{"compound": "cubic SrRuO3", "space_group": "Pm-3m", "method": "PBEsol", "atomic volume [Å^3/atom]": 12, "experimental value": "SrRuO3 (Pnma): volume 12.08 Å³/atom (diffraction)"}
{"compound": "SrNi2As2", "space_group": "I4/mmm", "system": "+2% biaxial strain in the (001) plane", "method": "RPBE", "atomic volume [Å^3/atom]": 19}
{"compound": "Ru3Co2Ga5", "space_group": "R-3m", "system": "+3% biaxial strain in the (0001) plane", "method": "SevenNet-0 (machine-learned potential)", "atomic volume [Å^3/atom]": 14}
{"compound": "MgZn4O5", "space_group": "P3m1", "system": "+3% uniaxial strain along [1-100]", "method": "PET-OMat-S (machine-learned potential)", "atomic volume [Å^3/atom]": 12}
{"compound": "stishovite (silica)", "space_group": "P42/mnm", "system": "+1.5% uniaxial deformation along [100]", "method": "BKS (force field)", "atomic volume [Å^3/atom]": 8, "experimental value": "unstrained SiO2 (P42/mnm): volume 7.75 Å³/atom (diffraction)"}
{"compound": "orthorhombic FeCo3", "space_group": "Pmm2", "system": "+1% (001) biaxial strain", "method": "EAM (force field)", "atomic volume [Å^3/atom]": 11}
{"compound": "tetragonal ordered Hf0.5Ti0.5SiO4", "space_group": "I-4m2", "method": "PBE", "atomic volume [Å^3/atom]": 11}
{"compound": "Mg2La", "space_group": "Immm", "method": "PBE", "atomic volume [Å^3/atom]": 28, "experimental value": "Mg2La (Fd-3m): volume 28.27 Å³/atom (diffraction)"}
{"compound": "rutile SnO2", "space_group": "P42/mnm", "system": "+2% biaxial strain in the (110) plane", "method": "AM05", "atomic volume [Å^3/atom]": 13, "experimental value": "unstrained SnO2 (P42/mnm): volume 11.91 Å³/atom (diffraction)"}
{"compound": "monoclinic PdAu4", "space_group": "C2/m", "system": "+1.5% (010) biaxial strain", "method": "MACE-MPA-0 (machine-learned potential)", "atomic volume [Å^3/atom]": 18}
{"compound": "trigonal Zn6SSe2Te3", "space_group": "P3m1", "method": "PBEsol", "atomic volume [Å^3/atom]": 24}
{"compound": "trigonal ordered VS1.5Se0.5", "space_group": "P3m1", "method": "PBE+D3(BJ)", "atomic volume [Å^3/atom]": 17}